First-principles data

Formula & Symmetry & System & Theory & Remark & Result & lab value \\
\hline
AuBa$_{2}$Si & R3m & - & DFT-PBEsol & without LO-TO splitting & highest Γ-point phonon frequency 239 cm⁻¹ & - \\
GaFeCo$_{2}$ & P4/mmm & keeping the Co$_{2}$FeAl lattice & DFT-PBEsol & - & density of states within about 0.2 eV of the Fermi energy 0.448 states/eV per atom; Fermi-surface average of v$_{F}$ 3.711 10⁵ m/s; spin polarization around the Fermi energy 16.24 %; maximum local spin moment 2.752 μB & - \\
PdTiSi & F$\bar{4}$3m & - & PET-OMAD-S (machine-learned potential) & - & volume per atom 16.4 Å^3/atom & - \\
Be$_2$ZnHgS$_4$ & P$\bar{4}$2m & -0.5% (001) biaxial strain & DFT-r2SCAN & - & a 5.172 angstrom; unit-cell parameter c 5.425 angstrom; volumetric mass density 4.718 g/cm3; average distance from each atom to its closest neighbor 2.219 angstrom; smallest first-neighbour distance of zinc 2.347 angstrom; maximum first-shell bond length around zinc 2.347 angstrom & - \\
SnCoFeSi$_{3}$ & C2 & - & DFT-r2SCAN & - & enthalpy of formation 0.10 eV atom⁻¹ & - \\
Pt$_{3}$Hf$_{2}$Sc & P4/mmm & - & TM & - & volume per atom 17.9 Å^3/atom & - \\
Zn$_{2}$RbCsP$_{2}$ & P$\bar{3}$m1 & - & DFT-HSE06 & - & calculated E$_{g}$ 1.27 eV & - \\
B4AlSb3As2 & Imm2 & +0.75% uniaxial strain along [001] & PET-MAD-S 1.6 (machine-learned potential) & - & E$_{strain}$ 0.417 meV per atom; uniaxial stress (tension positive) 1.003 GPa & - \\
MoSr$_{3}$O$_{6}$ & C2/m & - & DFT-r2SCAN & - & enthalpy of formation -2.88 eV atom⁻¹ & - \\
AuMg$_{5}$ & P4/mmm & - & DFT-HSE06 & - & volume per atom 21.4 Å^3/atom & - \\
AlYGe & Cmcm & - & DFT-HSE06 & - & density of states within about 0.2 eV of the Fermi energy 0.194 states/eV per atom & - \\
MoNa$_{2}$Br$_{6}$ & R$\bar{3}$ & - & DFT-HSE06 & doubtful & calculated E$_{g}$ 1.12 eV & - \\
Nb$_{3}$Ti$_{2}$N$_{5}$ & P$\bar{6}$m2 & - & PET-OMat-S (machine-learned potential) & - & C$_{44}$ 154.1 GPa; ν (Hill average) 0.233; longitudinal acoustic velocity (polycrystalline average) 8.800 km/s; polycrystalline shear wave velocity 5.191 km/s; Debye temperature from elastic wave velocities 778.6 K & - \\
sulfurous anhydride & Aea2 & pressure: 3 GPa & HSE06+D3 & without LO-TO splitting & highest Γ-point phonon frequency 1343 cm⁻¹ & SO2 (Aea2) at ambient pressure: highest zone-centre phonon 1322 cm⁻¹ (infrared absorption) \\
L12 titanium trialuminide & Pm$\bar{3}$m & - & HISS+SOC & without LO-TO splitting & highest Γ-point phonon frequency 364 cm⁻¹ & - \\
Ag$_{6}$N$_{2}$O$_{6}$SeS & R3 & - & DFT-PBEsol & - & polycrystalline shear wave velocity 1.213 km/s; Debye temperature from elastic wave velocities 168.2 K & - \\